CuPd2 (space group Cmcm), at 8 GPa
functional: WC
calculated bandgap energy: 0.00 eV

silica (space group C2)
functional: PBE0@PBE
calculated bandgap energy: 8.24 eV
expt.: SiO2 (phase not stated): band gap = 9.0 eV (indirect)

AlAuO6Zr2 (space group Pmm2)
functional: GGA-PBEsol
calculated bandgap energy: 1.42 eV

AlAs3Ga2 (space group P3m1), -2.25% biaxial strain in the (0001) plane
functional: GGA-PBEsol
calculated bandgap energy: 0.84 eV

hexagonal lithium peroxide, +1.5% biaxial strain in the (0001) plane, other dimensions held
functional: PBE0@PBE
calculated bandgap energy: 5.23 eV
expt.: unstrained LiO (P63/mmc): optical gap = 3.0 eV (powder, 295 K, UV/Vis diffuse reflectance)

CdO3Zn2 (space group Imm2), +1.5% biaxial strain in the (001) plane, other dimensions held
functional: r2SCAN meta-GGA
calculated bandgap energy: 0.54 eV

LuNaO2 (space group R-3m)
functional: GGA-PBE
calculated bandgap energy: 3.57 eV

Ti3O5 (space group C2/m), -1% biaxial strain in the (100) plane
functional: GFN1-xTB (tight binding)
calculated bandgap energy: 0.00 eV
expt.: unstrained Ti3O5 (C2/m): band gap = 0.14 eV

Cd2MgO6Sn3 (space group P4mm), at 1.5 GPa
functional: HSE06@PBE
calculated bandgap energy: 0.74 eV

HfPtS4 (space group P2/m), +2% uniaxial strain along [100]
functional: GW (G0W0@PBE)
remark: doubtful: the step to a band edge, which was taken from another method's bands, may not hold here
calculated bandgap energy: 1.45 eV

Se2TaTe2W (space group P3m1), +3% biaxial strain in the (0001) plane, other dimensions held
functional: GGA-PBEsol
calculated bandgap energy: 0.00 eV

Sn8S3Se3Te2 (space group Pm), +3% uniaxial strain along [100], other dimensions held
functional: optB88-vdW
calculated bandgap energy: 0.64 eV

ordered GaTe0.5Se0.5 (space group P-6m2), -2.4% uniaxial strain along [11-20]
functional: GGA-PBE
calculated bandgap energy: 0.37 eV
expt.: GaTe0.5Se0.5 (alloy, monoclinic, C2/m): band gap = 1.8 eV (nanostructure, photoluminescence)

cesium niobate (space group Amm2)
functional: TPSS
calculated bandgap energy: 3.97 eV

IrPt (space group C2/m), at 6 GPa
functional: GGA-PBE
calculated bandgap energy: 0.00 eV

HfO4Sn (space group P-4m2)
functional: HSE06@PBE
calculated bandgap energy: 3.15 eV

AsGeNbO6 (space group P312)
functional: HSE06@PBE
calculated bandgap energy: 2.16 eV

Si2N2O (space group Cmc21), +2.4% uniaxial strain along [100], other dimensions held
functional: HSE06@PBE
calculated bandgap energy: 6.31 eV

Co2Ni3Cu2 (space group R3m), -3% biaxial strain in the (0001) plane, other dimensions held
functional: AM05
calculated bandgap energy: 0.00 eV

HfNbO4 (space group I4_1/amd)
functional: r2SCAN meta-GGA
calculated bandgap energy: 0.00 eV

ordered Sc0.5Al0.5N (space group P3m1), on the lattice of InAlN2
functional: GGA-PBE
calculated bandgap energy: 2.86 eV

Ge3Si2Sn (space group Imm2)
functional: HSE06@PBE
calculated bandgap energy: 0.82 eV

ordered Ge0.5Sn2.5N4 (space group Pm)
functional: HSE06@PBE
calculated bandgap energy: 1.22 eV

C (space group Fd-3m), -1.5% biaxial strain in the (111) plane
functional: HSE06 hybrid DFT
calculated bandgap energy: 5.40 eV
expt.: unstrained C (diamond, Fd-3m): band gap = 5.6 eV (300 K)